Cs3RbKNaAs2 (P3m1) by PBEsol => average volume per atom 39.8 Å³ per atom
SrPtO$_{3}$(110) surface (Cmcm, No. 63), 12.2 Å film by BEEF-vdW (remark: doubtful: it includes the strain energy of another functional's geometry) => surface energy γ 1.35 J m-2
Be$_{2}$SeTe(110) surface (I$\bar{4}$2d, No. 122), 7.6 Å film by r2SCAN => ionisation energy 5.91 eV
AlSe (P63mc), sheet, 4 layers by r2SCAN+D3(BJ) => ionisation energy 5.58 eV
FeZnSn$_{2}$O$_{6}$ (R3, No. 146), neutral vacancy on the iron sublattice, 40-atom cell by BEEF-vdW => electronic density of states near the Fermi level (within about 0.4 eV) 0.199 states/eV per atom, spin polarization P close to the Fermi level -99.49 %, M$_{tot}$ per cell 14 μB, highest spin moment of any atom 3.893 μB
KTlCl$_{2}$(11$\bar{2}$0) surface (R3m, No. 160), 10.8 Å film by PBEsol => E$_{vac}$ − E$_{CBM}$ 1.82 eV
HfSnS$_{4}$ (C2/m, No. 12), neutral vacancy on the hafnium sublattice, 36-atom cell by HSE06+D3(BJ) => calculated max. energy gap near E$_{F}$ 1.127 eV, calculated gap between the highest occupied and lowest unoccupied levels 1.127 eV
FeCoNi (P4/mmm, No. 123) by r2SCAN => E$_{form}$ -0.03 eV/atom
La$_{2}$RuZn$_{3}$ (R$\bar{3}$m, No. 166), neutral vacancy on the zinc sublattice, 24-atom cell by r2SCAN => mean outward NN displacement Δr around the defect 0.109 Å, largest atomic shift in the host crystal 0.259 Å
TiCoSi (P$\bar{6}$2m, No. 189), indium substituting for titanium, 1 in 9 by r2SCAN => ΔE$_{sub}$ 3.05 eV
YSeF(11$\bar{2}$0) surface (P6$_{3}$/mmc, No. 194), 9.9 Å film by r2SCAN => ionisation energy 6.52 eV
LaPtPdAl$_{2}$ (P4/nmm, No. 129), neutral vacancy on the platinum sublattice, 30-atom cell by HSE06 => electronic density of states near the Fermi level (within about 0.4 eV) 0.555 states/eV per atom
InNbO$_{4}$(110) surface (C2/m, No. 12), 11.1 Å film by r2SCAN+rVV10 (remark: doubtful: it includes the strain energy of another functional's geometry) => surface energy γ 0.90 J m-2
KAu3Sn3 (Pmmn), (001) surface, 9.3 Å film by r2SCAN+SOC => electronic density of states near the Fermi level (within about 0.2 eV) 0.396 states/eV per atom
MgZrPtPd(110) surface (F$\bar{4}$3m, No. 216), 13.7 Å film by PBEsol => E$_{vac}$ − E$_{F}$ 3.98 eV
Nb$_{2}$Sn$_{2}$Te$_{5}$SSe$_{2}$ (Cm, No. 8) by PET-OMat-S (machine-learned potential) (remark: doubtful: it includes the strain energy of another functional's geometry) => E$_{form}$ -0.35 eV/atom
SrPt$_{2}$In$_{2}$(010) surface (C2/m, No. 12), 8.8 Å film by r2SCAN+SOC => surface energy γ 0.99 J m-2
Zn$_{3}$S$_{2}$Te (Imm2, No. 44) by HSE06 => E$_{form}$ -0.81 eV/atom
Ba$_{3}$LaSn$_{2}$O$_{9}$ (P$\bar{3}$m1, No. 164) by r2SCAN => electronic density of states near the Fermi level (within about 0.4 eV) 0.690 states/eV per atom
Y$_{3}$Cu$_{8}$Ga (Cm, No. 8) by PBEsol => electronic density of states near the Fermi level (within about 0.4 eV) 0.544 states/eV per atom
CrSi$_{2}$ (Fddd, No. 70), neutral vacancy on the chromium sublattice, 36-atom cell by r2SCAN => mean outward NN displacement Δr around the defect -0.041 Å, largest atomic shift in the host crystal 0.089 Å
CsInBr$_{2}$(001) surface (C2/c, No. 15), 6.7 Å film by PBEsol => E$_{vac}$ − E$_{CBM}$ 2.04 eV
MoN$_{2}$ (P$\bar{6}$m2, No. 187), arsenic substituting for nitrogen, 1 in 36 by HSE06 => calculated max. energy gap near E$_{F}$ 1.248 eV, calculated gap between the highest occupied and lowest unoccupied levels 1.248 eV
Ti$_{3}$Zn$_{2}$O, (001)-cut slab, about 8 Å thick (on the ordered crystal's own axes) by PBEsol => calculated band gap 0.00 eV
InGa3PAs3 (P1) by HSEsol => calculated minimum direct band gap 0.926 eV
ScZr$_{4}$In$_{5}$(101) surface (P4/mmm, No. 123), 9.3 Å film by HSE03 => E$_{vac}$ − E$_{F}$ 3.66 eV
In$_{7}$As$_{5}$Sb$_{2}$ (Cm, No. 8), germanium substituting for arsenic (site 1 of 5), 1 in 15 by r2SCAN => ΔE$_{sub}$ 1.34 eV
RbBeI$_{3}$ (C2/m, No. 12), bromine substituting for iodine (3-fold site), 1 in 18 by PET-OMat-S (machine-learned potential) => ΔE$_{sub}$ -0.72 eV
ScPdP(010) surface (Pnma, No. 62), 7.6 Å film by r2SCAN+SOC => E$_{vac}$ − E$_{CBM}$ 3.78 eV
AgAlO2 (Pna21), Se substituting for Ag, 1 in 8 by HSE06 => calculated max. energy gap near E$_{F}$ 1.533 eV, calculated gap between the highest occupied and lowest unoccupied levels 1.533 eV, M$_{tot}$ per cell 1 μB, highest spin moment of any atom 0.390 μB; vs expt.: undoped AgAlO2 (Pna21): band gap = 2.83 eV
Zr4ZnSb (P4/mcc) by PBEsol => C$_{33}$ 192.2 GPa, C$_{44}$ 87.19 GPa, polycrystalline Poisson's ratio ν (Hill average) 0.274, longitudinal wave velocity of the polycrystalline aggregate 5.128 km/s, polycrystalline shear wave velocity 2.862 km/s, elastic Debye temperature θ$_{D}$ 345.1 K
Ti$_{3}$Zn$_{3}$N (Fd$\bar{3}$m, No. 227), manganese substituting for zinc (12-fold site), 1 in 12 by TM => electronic density of states near the Fermi level (within about 0.4 eV) 0.665 states/eV per atom, spin polarization P close to the Fermi level -0.30 %, M$_{tot}$ per cell 2.216 μB, highest spin moment of any atom 2.225 μB